{"compound": "Mn4GeSe8", "space_group": "F-43m", "method": "r2SCAN", "density [g/cm³]": 5.26, "energy above competing phases [meV/atom]": 51, "cohesive energy [eV/atom]": 3.47, "states at Fermi level [per eV per atom]": 0.35}
{"compound": "gamma-Ag9In4", "method": "r2SCAN", "energy of formation [eV/atom]": -0.06}
{"compound": "FeIr2Li", "space_group": "No. 225", "method": "r2SCAN", "shear modulus [GPa]": 105, "Young's modulus [GPa]": 271}
{"compound": "As16Co7IrO48", "space_group": "No. 12", "method": "r2SCAN+U", "energy of formation [eV/atom]": -1.39}
{"compound": "C15 HfCo2", "space_group": "Fd-3m", "method": "r2SCAN", "root-mean-square Fermi velocity [10⁵ m/s]": 3.61, "plasma frequency along a [eV]": 3.25, "plasma frequency along b [eV]": 3.25, "plasma frequency along c [eV]": 3.25}
{"compound": "CaCu2O4", "space_group": "No. 122", "method": "r2SCAN", "net moment [μB/atom]": 0.00}
{"compound": "wurtzite-kesterite copper zinc silicon selenide", "measured": "Cu2ZnSiSe4 (orthorhombic, Pmn21): density = 5.22 g/cm³", "method": "r2SCAN", "density [g/cm³]": 5.26, "energy above competing phases [meV/atom]": 1, "cohesive energy [eV/atom]": 3.50}
{"compound": "FeN4V3", "space_group": "No. 187", "method": "r2SCAN", "net moment [μB/atom]": 0.00}
{"compound": "CLa3S2", "space_group": "No. 139", "method": "r2SCAN+rVV10", "net moment [μB/atom]": 0.00}
{"compound": "GeNiZr", "space_group": "No. 62", "system": "(101) surface, without spin polarization", "method": "r2SCAN", "surface energy [J/m2]": 1.88}
{"compound": "Co2SiP", "space_group": "C2/m", "system": "(310) surface, no spin", "method": "r2SCAN", "surface energy [J/m2]": 1.75}
{"compound": "InSbSe", "space_group": "No. 156", "method": "r2SCAN+rVV10", "energy of formation [eV/atom]": -0.41}
{"compound": "lithium perrhenate", "space_group": "No. 152", "measured": "LiReO4 (P-1): volume = 14.47 Å³/atom (diffraction)", "method": "r2SCAN", "volume [Å³/atom]": 17.0}
{"compound": "BiCuS2", "space_group": "C2/m", "method": "r2SCAN+D4", "net moment [μB/atom]": 0.00}
{"compound": "montroydite (HgO)", "space_group": "Pnma", "system": "(021) surface", "method": "r2SCAN+rVV10", "surface energy [J/m2]": 0.49}
{"compound": "B2Cd2Rh5Si", "space_group": "No. 127", "method": "LDA", "shear modulus [GPa]": 94, "Young's modulus [GPa]": 250}
{"compound": "Ta2FeOsAl2", "space_group": "Cmcm", "method": "r2SCAN", "energy of formation [eV/atom]": -0.41}
{"compound": "CaMn2N4Zn", "space_group": "No. 160", "method": "r2SCAN", "theoretical band gap [eV]": 0.40}
{"compound": "B7AsO12", "space_group": "P213", "method": "HSE06", "theoretical least direct gap [eV]": 6.74}
{"compound": "GaInTi6", "space_group": "No. 51", "method": "r2SCAN", "net moment [μB/atom]": 0.00}
{"compound": "Cd7MgTe8", "space_group": "No. 216", "method": "HSE06 with spin-orbit coupling where it matters, averaged at 300 K", "mean hole mass in HSE06 [mₑ]": 0.56}
{"compound": "K2CdH4", "space_group": "Pnma", "method": "HSEsol", "volume [Å³/atom]": 17.7}
{"compound": "BaN2Ta", "space_group": "No. 11", "method": "r2SCAN+rVV10", "theoretical band gap [eV]": 0.00}
{"compound": "L21 AlCu2Hf", "method": "r2SCAN", "shear modulus [GPa]": 59, "Young's modulus [GPa]": 157}